Computed values

Sr2BiNbO6 (P4/mmm) | LAK | calculated bandgap: 0.00 eV
zinc-blende cadmium sulfide, under uniaxial strain of -1.5% in the [001] direction | r2SCAN meta-GGA | calculated bandgap: 1.50 eV; vs experimental value: unstrained CdS (sphalerite, F-43m): band gap 2.42 eV (298 K)
CoNi4Cu5 (P-6m2), -1.5% biaxial strain in the (0001) plane | DFT (PBEsol) | calculated bandgap: 0.00 eV
GaTaC2 (P6_3mc) | HSE06 hybrid DFT | calculated bandgap: 1.19 eV
NaAu3S2 (C2/m) | HSE06@PBE | calculated bandgap: 1.88 eV
yttrium oxide (Y2O3) (R-3c), under biaxial strain of +0.75% in the (0001) plane | GLLB-SC | calculated bandgap: 8.08 eV; vs experimental value: unstrained Y2O3 (cubic, Ia-3): band gap 5.6 eV
ordered WSe1.5Te0.5 (Pmn2_1) | HSE06 hybrid DFT | calculated bandgap: 1.27 eV
Pb2SbNbO6 (Amm2), under biaxial strain of +0.8% in the (001) plane | DFT (PBEsol) | calculated bandgap: 1.81 eV
niobium pentoxide (Nb2O5) (Pbam), under biaxial strain of +0.75% in the (001) plane | HSE06 hybrid DFT | calculated bandgap: 3.80 eV; vs experimental value: unstrained Nb2O5 (phase not stated): band gap 3.4 eV (approximate)
NbCo2NiSi2 (Pmn2_1) | r2SCAN meta-GGA | calculated bandgap: 0.00 eV
PbTiO4 (Cmmm) | HSE06 hybrid DFT | calculated bandgap: 2.35 eV
CsTlTiF6 (P3m1) | revTPSS | calculated bandgap: 4.10 eV
LaPbAlNbO6 (P4_2/mmc) | DFT (PBE) | calculated bandgap: 0.00 eV
In2GaAlAs4 (Cm), sheared by +1.5% between the [100] and [010] axes | DFT (PBE) (remark: doubtful: the gap is so narrow that the bands may be crossed or inverted) | calculated bandgap: 0.04 eV
InAlN2 (P3m1) | GW (G0W0@PBE) | calculated bandgap: 1.91 eV; vs experimental value: Al0.5In0.5N (alloy, wurtzite, P63mc): optical gap 2.56 eV (film, sputtered on sapphire, degenerate n-type 10^20-10^21 cm-3, Burstein-Moss shifted)
SnGeS2 (Cmc21) | rev-vdW-DF2 | calculated bandgap: 0.79 eV
ordered Mg0.25Zn0.75Se (Pm) | PBE0@PBE | calculated bandgap: 3.30 eV
TaNb2AsO10 (Pm), -3% uniaxial strain along [010], other dimensions held | r2SCAN meta-GGA | calculated bandgap: 0.90 eV
AlIn3PAs3 (Pm), pressurized to 1.5 GPa | DFT (PBE) | calculated bandgap: 0.33 eV
ordered RuGe0.5Si0.5 (P2_1), +1.6% strain along the [010] axis, no transverse cell relaxation | DFT (PBE) (remark: doubtful: the gap is so narrow that the bands may be crossed or inverted) | calculated bandgap: 0.08 eV; vs experimental value: unstrained RuGe0.5Si0.5 (alloy, P213): band gap 0.2 eV (electrical transport)
Hf2ZrNbN4 (P2/m) | DFT (PBE) | calculated bandgap: 0.00 eV
vacancy-ordered double perovskite Rb2SnCl6 (Fm-3m) | DFT (PBE) | calculated bandgap: 2.54 eV; vs experimental value: optical gap 4.42 eV (powder, diffuse reflectance)
LiO4Br, sheet | PBE0@PBE | calculated bandgap: 6.43 eV
NiAs-type CoSb (P63/mmc) | r2SCAN meta-GGA | calculated bandgap: 0.00 eV
Sr2ZrTaO6 (P4/mmm) | r²SCAN+rVV10 | calculated bandgap: 0.00 eV
tetragonal barium peroxide | PBE+D3 | calculated bandgap: 2.38 eV
Si8CGe7 (Amm2), -2% uniaxial strain along [100] | DFT (PBE) | calculated bandgap: 0.00 eV
WZ indium phosphide | HSE06@PBE | calculated bandgap: 1.14 eV; vs experimental value: InP (P63mc): band gap 1.42 eV (nanostructure, 300 K, photoluminescence)
aluminum thiophosphate (AlPS4) (P-42c), under biaxial strain of +1% in the (001) plane | HSE06@PBE | calculated bandgap: 3.52 eV
cubic indium germanate, under biaxial strain of +1.2% in the (001) plane | r2SCAN meta-GGA | calculated bandgap: 1.81 eV; vs experimental value: unstrained In2Ge2O7 (C2/m): band gap 4.43 eV
BaPd2PSb (P4mm) | DFT (PBEsol) | calculated bandgap: 0.00 eV
CuAlNBr (I2_12_12_1), under biaxial strain of +0.8% in the (001) plane | DFT (PBE) | calculated bandgap: 0.39 eV